compound & symmetry & case & method & remark & volume [Å³/atom] & expt. \\
\hline
tetragonal Cu3ZnGa2 & P4/mmm & - & HSE06 & - & 13.5 & - \\
rhombohedral Cd3Zn2S4Se & R3m & -1.5% uniaxial strain along [11-20] & PBE0+SOC & - & 23.6 & - \\
cubic Cs2SrZnBr6 & Fm-3m & - & r2SCAN+rVV10 & - & 34.4 & - \\
rhombohedral BaAuZn2 & R3m & - & PET-OMAD-S (machine-learned potential) & - & 24.2 & - \\
GaAl3AsSb3 & Amm2 & at 4 GPa & r²SCAN & - & 26.1 & - \\
2H-silicon carbide & - & +2.4% uniaxial strain along [1-100] & r²SCAN & - & 10.5 & unstrained SiC (P63mc): volume = 10.34 Å³/atom (diffraction) \\
In2AlAsSb2 & P3m1 & - & GGA-PBEsol & - & 30.5 & - \\
chalcopyrite magnesium silicon arsenide & - & -1.5% biaxial strain in the (001) plane & GGA-PBEsol & - & 23.1 & - \\
monoclinic Ru2Co2Ni & P2/m & -3% biaxial strain in the (001) plane & r²SCAN & - & 11.6 & - \\
triclinic Cu2InAlSeS3 & P1 & - & HSE06 & - & 20.9 & - \\
triclinic Hf2TiSe3S3 & P1 & at 6 GPa & r2SCAN+D3(BJ) & - & 20.2 & - \\
tetragonal La2SbSe & P4/mmm & - & LDA & - & 30.1 & - \\
Cs2PtCl2Br2 & Pmm2 & - & HISS & - & 40.1 & - \\
orthorhombic chromium disilicide (CrSi2) & Fddd & +3% biaxial strain in the (001) plane & revM06 & - & 11.8 & unstrained CrSi2 (P6422): volume = 12.02 Å³/atom (diffraction) \\
NaRbBi2Se4 & C2 & - & r²SCAN & - & 32.9 & - \\
BaNi2Si2O7 & I4/mmm & - & HISS & not the ground state & 9.7 & - \\
Fr2AsOCl4F & I4mm & - & HSE06 & - & 30.8 & - \\
rhombohedral Hf2CSe & R-3m & - & GGA-PBEsol & - & 15.7 & - \\
ζ′-Au5Sn & - & at 15 GPa & r2SCAN+rVV10 & - & 16.6 & Au5Sn (R32) at ambient pressure: volume = 17.88 Å³/atom (diffraction) \\
trigonal Mo3S3Se2Te & P3m1 & +0.8% uniaxial strain along [1-100] & HSE06+D3(BJ) & - & 18.4 & - \\
triclinic CaAuF5 & P-1 & +1% biaxial strain in the (001) plane & r²SCAN & - & 17.2 & - \\
tetragonal FeCoNi2 & P4/mmm & - & MACE-MPA-0 (machine-learned potential) & - & 11.2 & - \\
orthorhombic MgZr3Cu2NiAl2 & Amm2 & - & HSE06 & - & 16.9 & - \\
monoclinic NiBi2 & C2/m & - & GGA-PBEsol & - & 23.0 & - \\